{"formula": "Sr2CuGe", "sg": "R3m", "xc": "PBEsol", "remark": "doubtful: differences from other cells or methods may come from unequal k-meshes, smearings or other settings", "VRH shear modulus G [GPa]": 10.93, "polycrystalline Young's modulus (Hill) [GPa]": 28.20, "elastic tensor component C11 [GPa]": 56.18, "elastic tensor component C12 [GPa]": 9.28, "elastic tensor component C13 [GPa]": 9.56, "elastic tensor component C33 [GPa]": 36.27}
{"formula": "ZrRuFeAl", "sg": "F-43m", "xc": "PBEsol", "remark": "without LO-TO splitting", "ω_max(Γ) [cm^-1]": 306}
{"formula": "W2S3Se", "sg": "Cm", "case": "-1.2% (100) biaxial strain", "xc": "GFN1-xTB (tight binding)", "remark": "doubtful: it relaxed to a cell whose proportions differ from the given one's by over 8%", "calculated band gap [eV]": 1.63}
{"formula": "K4F3Br", "sg": "Pmmm", "xc": "PBEsol", "ΔH_f [eV per atom]": -2.44}
{"formula": "Hf2Zr4FeSn2", "sg": "Amm2", "xc": "MACE-MPA-0 (machine-learned potential)", "remark": "doubtful: it relaxed to a cell whose proportions differ from the given one's by over 8%", "volume per atom [Å3/atom]": 21.0}
{"formula": "NbVN2", "sg": "Pmm2", "xc": "r²SCAN", "ΔH_f [eV per atom]": -1.31}
{"formula": "α-Zn2V2O7", "xc": "r²SCAN", "density ρ [g/cc]": 3.951, "avg. NN distance r_NN [Å]": 1.741, "unit-cell edge length a [Å]": 7.468, "cell length b [Å]": 8.263, "lattice parameter c [Å]": 10.10, "β (conventional cell) [degrees]": 111.6, "measured": "a = 7.434, b = 8.325, c = 10.095 Å (powder X-ray diffraction, on the paper's own axes)"}
{"formula": "Sr2Ca4SeTe5", "sg": "C2/m", "case": "+2% [010] uniaxial strain, lateral dimensions fixed", "xc": "r²SCAN", "orientationally averaged effective hole mass (harmonic average) [m₀]": 0.392, "strain energy per atom [meV atom⁻¹]": 2.744, "longitudinal stress in uniaxial tension (+) or compression (−) [GPa]": 1.364}
{"formula": "TiAg", "sg": "Pm-3m", "xc": "r²SCAN", "DOS within ~0.2 eV of E_F [states/eV per atom]": 0.760, "Fermi velocity averaged over the Fermi surface [10⁵ m/s]": 3.760, "spin polarization near E_F [%]": 10.34, "maximum local spin moment [μB]": 0.922}
{"formula": "Na2ZnBr2I2", "sg": "P1", "xc": "RS-DDH", "calculated band gap [eV]": 5.78}
{"formula": "K4CdCl6", "sg": "R-3c", "case": "(0001) biaxial strain, ε_∥ = +3%, ε_⊥ = 0", "xc": "GW (G₀W₀@r²SCAN)", "calculated direct band gap [eV]": 6.906}
{"formula": "BaIr", "sg": "R-3m", "xc": "MACE-MPA-0 (machine-learned potential)", "volume per atom [Å3/atom]": 37.6}
{"formula": "MnNi3Al2", "sg": "P-3m1", "xc": "SevenNet-l3i5 (machine-learned potential)", "remark": "without LO-TO splitting", "ω_max(Γ) [cm^-1]": 307}
{"formula": "Ni3AgCuIn3", "sg": "Pmm2", "xc": "TM", "ΔH_f [eV per atom]": 0.02}
{"formula": "Ni2AuIn", "sg": "Pm-3m", "xc": "HSE06", "remark": "doubtful: it includes the strain energy of another functional's geometry", "relative energy E_rel (reference: Fm-3m ordering) [meV atom⁻¹]": 42.04}
{"formula": "FeSn4", "sg": "P4/mcc", "xc": "MS1", "ΔH_f [eV per atom]": 0.04}
{"formula": "Nb5Ir7", "sg": "Pmm2", "case": "+2.4% (001) biaxial strain", "xc": "MS-PBEl", "DOS within ~0.4 eV of E_F [states/eV per atom]": 0.838}
{"formula": "TiWPtCu", "sg": "Pm", "xc": "HSE06", "remark": "doubtful: it includes the strain energy of another functional's geometry", "ΔH_f [eV per atom]": -0.25}
{"formula": "PtAg5", "sg": "P-62m", "xc": "EAM (force field)", "B_0 [GPa]": 121}
{"formula": "Ru2Pt4CoCu", "sg": "C222", "xc": "MACE-MPA-0 (machine-learned potential)", "remark": "without LO-TO splitting", "ω_max(Γ) [cm^-1]": 208}
{"formula": "H8Zn3P2O12", "sg": "P21/c", "xc": "PBEsol", "conduction-band effective mass [m₀]": 0.43}
{"formula": "Ca4H6BrCl", "sg": "C2/m", "xc": "AM05", "remark": "doubtful", "conduction-band effective mass [m₀]": 0.72}
{"formula": "CaCu3O4", "sg": "Cmmm", "case": "[010] axis strained uniaxially by -1.5%", "xc": "optB86b-vdW+SOC", "magnetization M [Bohr magnetons per atom]": 0.04}
{"formula": "RaO", "sg": "P63mc", "xc": "HSE06", "calculated band gap [eV]": 2.36}
{"formula": "HfCo3", "sg": "Pm-3m", "xc": "PBEsol", "calculated band gap [eV]": 0.00}
{"formula": "Fe6C3N2", "sg": "R-3m", "xc": "MACE-MPA-0 (machine-learned potential)", "remark": "doubtful: it relaxed to a cell whose proportions differ from the given one's by over 8%", "VRH shear modulus G [GPa]": 17.19, "polycrystalline Young's modulus (Hill) [GPa]": 49.76, "elastic tensor component C11 [GPa]": 188.4, "elastic tensor component C12 [GPa]": 158.1, "elastic tensor component C13 [GPa]": 136.2, "elastic tensor component C33 [GPa]": 175.9}
{"formula": "Lu2NiO4", "sg": "Fmmm", "xc": "PBEsol", "largest normal-mode wavenumber at the simulation cell's Brillouin-zone center [cm^-1]": 812.6, "maximum local spin moment [μB]": 1.143}
{"formula": "Zr4N5", "sg": "C2/m", "xc": "N12", "DOS within ~0.2 eV of E_F [states/eV per atom]": 0.215}
{"formula": "bcc Ar", "case": "at p = 4 GPa", "xc": "WC", "calculated band gap [eV]": 9.06, "measured": "Ar (solid) at ambient pressure: band gap 14.2 eV (direct)"}
{"formula": "SnGeSi2O8", "sg": "P3", "xc": "PBEsol", "ΔH_f [eV per atom]": -2.17}
{"formula": "Pt8Sn", "sg": "I4/mmm", "case": "+0.8% (110) biaxial strain", "xc": "PBEsol", "DOS within ~0.2 eV of E_F [states/eV per atom]": 0.999, "strain energy per atom [meV atom⁻¹]": 1.309, "mean in-plane stress (negative in compression) [GPa]": 1.687}
{"formula": "NbPt3", "sg": "P21/m", "xc": "revTPSS", "calculated band gap [eV]": 0.00}